At the PET-OMat-S (machine-learned potential) level, AuO2Sc [R-3m] shows a cell volume per atom of 14.2 Å^3/atom.
At the DFT-r2SCAN level, As2Nb3Sb2Ta [Pmm2] shows a cell volume per atom of 19.4 Å^3/atom.
According to DFT-r2SCAN, YInGa6N8 [C2/m] has a cell volume per atom of 10.7 Å^3/atom.
At the DFT-PBEsol level, CuSTeZn [R3m] shows a cell volume per atom of 21.5 Å^3/atom.
According to GFN1-xTB (tight binding), BP [P63/mmc] has a cell volume per atom of 15.7 Å^3/atom. Experiment gives BP (F-43m) a volume of 11.68 Å³/atom (diffraction).
At the DFT-r2SCAN level, Cl2Mg [P42/mnm] shows a cell volume per atom of 21.9 Å^3/atom. Experimentally, Cl2Mg (P-3m1) has a volume of 22.68 Å³/atom (diffraction).
According to GFN1-xTB (tight binding), CN3Ti4 [C2/m] has a cell volume per atom of 9.4 Å^3/atom.
According to MACE-MPA-0 (machine-learned potential), Co2Ag3Cu11 [P3m1] (-2.4% uniaxial strain along [0001]) has a cell volume per atom of 13.0 Å^3/atom.